Simulation summary

At the PBEsol level, Na5H7Se4O18 (space group P-1) (ε_biax = +2.4% in the (010) plane) shows a volume of 12.3 Å³/atom. In the lab, unstrained Na5H7Se4O18 (P-1) shows a volume of 11.94 Å³/atom (diffraction). At the PET-OMat-S (machine-learned potential) level, SiSn (space group F-43m) (-1% uniaxial strain along [111]) shows a volume of 27.8 Å³/atom. At the PBE+U level, Li4Nb3V5O16 (space group Cm) shows a volume of 11.1 Å³/atom. At the PET-OMat-S (machine-learned potential) level, Ba3ZrTi2O9 (space group Cmm2) (external pressure of 5 GPa) shows a volume of 13.6 Å³/atom. According to r²SCAN+D3(BJ), Hf4ZrSe10 (space group P-3m1) has a volume of 25.2 Å³/atom. At the PBEsol level, Cd3S2Se (space group P3m1) shows a volume of 25.9 Å³/atom. At the AM05 level, molybdenum shows a volume of 15.3 Å³/atom. When Mo (Im-3m) is measured, the volume is 15.57 Å³/atom (diffraction). At the MACE-MPA-0 (machine-learned potential) level, Ni4AuCuSn2 (space group R-3m) shows a volume of 14.1 Å³/atom.